Calculated properties

- CuBO2 (P21/c): HSE06 calculated smallest direct gap 3.137 eV
- SiGe (R3m, no. 160), +1% biaxial strain in (112̄0), no Poisson relaxation: PBE calculated smallest direct gap 0.610 eV
- Sc₂In₂BN₅ (Cm, no. 8): HSEsol calculated smallest direct gap 1.823 eV
- In₄Te₅O (Cm, no. 8): mBJ calculated smallest direct gap 1.434 eV
- hafnium(IV) oxide (P4₂/nmc, no. 137): PBE0 calculated smallest direct gap 7.147 eV [measured: HfO2 (monoclinic, P21/c): smallest direct gap = 5.61 eV (powder, 300 K, diffuse reflectance)]
- SnSi₇Ge₈ (P4̄m2, no. 115), at 2 GPa: LAK calculated smallest direct gap 0.810 eV
- Cs2TiCl6 (Fm-3m): PBE calculated smallest direct gap 2.291 eV
- Zn₃SeTe₂ (Imm2, no. 44): HSE06 calculated smallest direct gap 2.124 eV
- Li₅ScN₂Te (P4/mmm, no. 123), same cell size and shape as Li₅GaN₂Te: PBEsol (remark: doubtful: the gap is so narrow that the bands may be crossed or inverted) calculated smallest direct gap 0.263 eV
- α-quartz germanium(IV) oxide (P3₂21, no. 154): PBEsol calculated smallest direct gap 3.263 eV [measured: band gap = 6.6 eV (hexagonal, quartz type)]
- lead(II) zirconate (Pm3̄m, no. 221), same cell size and shape as PbTiO₃: AM05 calculated smallest direct gap 2.378 eV
- InGaAl₂N₄ (Pm, no. 6): GW (G₀W₀@PBE) calculated smallest direct gap 2.689 eV